* Pt3 Sb4 Sr2 Zr1 (space group #115), biaxial ε_∥ = -2.4%, (001) plane: CHGNet 0.3.0 (machine-learned potential) (remark: doubtful: it relaxed to a cell whose proportions differ from the given one's by over 8%) strain energy 8.492 meV/atom, avg. in-plane stress (+ = tension) -2.506 GPa
* As1 O3 Sc1 (space group #160): r2SCAN average volume per atom 14.5 Å^3/atom
* Co1 Fe1 Ni2 (space group #139), biaxial ε_∥ = +1.2%, (001) plane: r2SCAN length of lattice vector a 3.523 Å, lattice constant c 7.084 Å, D_calc 8.770 g/cc, average nearest-neighbor distance ⟨d_NN⟩ 2.491 Å, shortest Ni nearest-neighbour distance 2.491 Å, distance from Ni to its farthest first-shell neighbor 2.498 Å
* Fe5 Ni3 Pd1 Pt1 (space group #38): PET-OMat-S (machine-learned potential) average volume per atom 12.3 Å^3/atom
* As3 In5 N1 Sb1 (space group #160): PBEsol D(E) averaged from about 0.2 eV below to about 0.2 eV above E_F 0.101 states/eV per atom
* CrPt6Cu (space group Fm-3m): MGGAC total magnetic moment per atom 0.44 μB per atom
* Nb1 O6 Sr2 Ti1 (space group #225): PBEsol average volume per atom 12.4 Å^3/atom
* Co1 Ni3 (space group #129): PET-OMat-S (machine-learned potential) Hill-averaged shear modulus G_H 94.57 GPa, VRH Young's modulus 243.9 GPa, elastic constant C11 350.0 GPa, elastic constant C12 78.57 GPa, elastic constant C13 153.3 GPa, elastic constant C33 268.6 GPa
* AgH4WNO4 (space group I-4): PET-OMAD-S+D3(BJ) (machine-learned potential) (remark: without LO-TO splitting) maximum zone-center phonon frequency (no LO-TO splitting) 3180 cm-1
* Ruddlesden–Popper Sr3Ti2O7: r2SCAN-L computed energy band gap 2.08 eV; vs expt.: band gap 3.2 eV (layered perovskite)
* Co4N (space group Pm-3m): vdW-DF2 average volume per atom 11.1 Å^3/atom
* Hf3 Sn2 Ta1 (space group #164), fixed Ti3TaSn2 cell: r2SCAN elastic constant C33 378.0 GPa, elastic constant C44 61.26 GPa, ν_H 0.351, v_L (polycrystal) 4.670 km s⁻¹, polycrystalline transverse sound velocity 2.236 km s⁻¹, Debye characteristic temperature from elastic data 284.7 K
* Cu1 Ni1 Y1 (space group #51), biaxial ε_∥ = -1%, (100) plane: LDA computed energy band gap 0.00 eV
* Be1 P1 Rb1 (space group #194): HSE06 length of lattice vector a 3.753 Å, lattice constant c 10.99 Å, D_calc 3.109 g/cc, average nearest-neighbor distance ⟨d_NN⟩ 2.611 Å
* Cd1 Ga2 (space group #139), fixed InGa2 cell: r2SCAN elastic constant C44 -1.80 GPa
* V2AlC MAX phase (space group #194), biaxial ε_∥ = +1.5%, (10-10) plane: SevenNet-l3i5 (machine-learned potential) strain energy 4.136 meV/atom, avg. in-plane stress (+ = tension) 3.599 GPa
* ordered Sn0.5Si0.5O2 (space group #65): PBEsol electron effective mass m* 0.27 m₀
* VPd3 (space group Pm-3m), +1.5% uniaxial strain along [001]: r2SCAN (remark: doubtful: the cells may be in different spin or electronic states, so their differences needn't come from the stated change) D(E) averaged from about 0.2 eV below to about 0.2 eV above E_F 1.102 states/eV per atom, avg. Fermi velocity v_F 2.346 10⁵ m/s, spin polarization near the Fermi level 77.69 %, largest local spin magnetic moment μ_spin 1.663 Bohr magnetons, strain energy -0.169 meV/atom, σ (uniaxial, tension positive) 1.591 GPa
* CoAgAl5 (space group R3m), on the lattice of CoCuAl5: r2SCAN total magnetic moment per atom 0.12 μB per atom
* scheelite CaWO4: r2SCAN elastic constant C33 135.6 GPa, elastic constant C44 34.23 GPa, ν_H 0.305, v_L (polycrystal) 4.721 km s⁻¹, polycrystalline transverse sound velocity 2.501 km s⁻¹, Debye characteristic temperature from elastic data 353.2 K; vs expt.: C33 127 GPa (tetragonal, single crystal, 298 K), C44 35.6 GPa (4.2 K, ultrasound velocities), Poisson's ratio 0.299 (tetragonal, 293 K, Hill average of single-crystal elastic constants), longitudinal speed of sound 4.553 km/s (tetragonal, 295 K, Hill average of single-crystal elastic constants), transverse speed of sound 2.466 km/s (tetragonal, 293 K, Hill average of measured adiabatic single-crystal elastic constants), Debye temperature 349.1 K (tetragonal, 293 K, from elastic constants, Hill average of single-crystal elastic constants)
* As2 Hf1 Sb2 Zr3 (space group #156): LDA (remark: doubtful) D(E) averaged from about 0.2 eV below to about 0.2 eV above E_F 0.264 states/eV per atom
* rutile MgF2 (space group #136), +3% biaxial strain in (110), no Poisson relaxation: r2SCAN+D3(BJ)-ATM ⟨ε_∞⟩ 1.940, long-wavelength index of refraction (isotropic average) 1.393; vs expt.: unstrained MgF2 (P42/mnm): refractive index 1.39 (at 633 nm); unstrained MgF2 (rutile, P42/mnm): electronic permittivity 1.9
* Al4 Ga4 S1 Se7 (space group #156), biaxial ε_∥ = +1.5%, (0001) plane: r2SCAN+D3(BJ) average volume per atom 24.8 Å^3/atom
* Li3 P1 Se4 (space group #31), -2.4% biaxial strain in (010), no Poisson relaxation: PET-MAD-S 1.6+D3(BJ) (machine-learned potential) strain energy 5.781 meV/atom, avg. in-plane stress (+ = tension) -1.805 GPa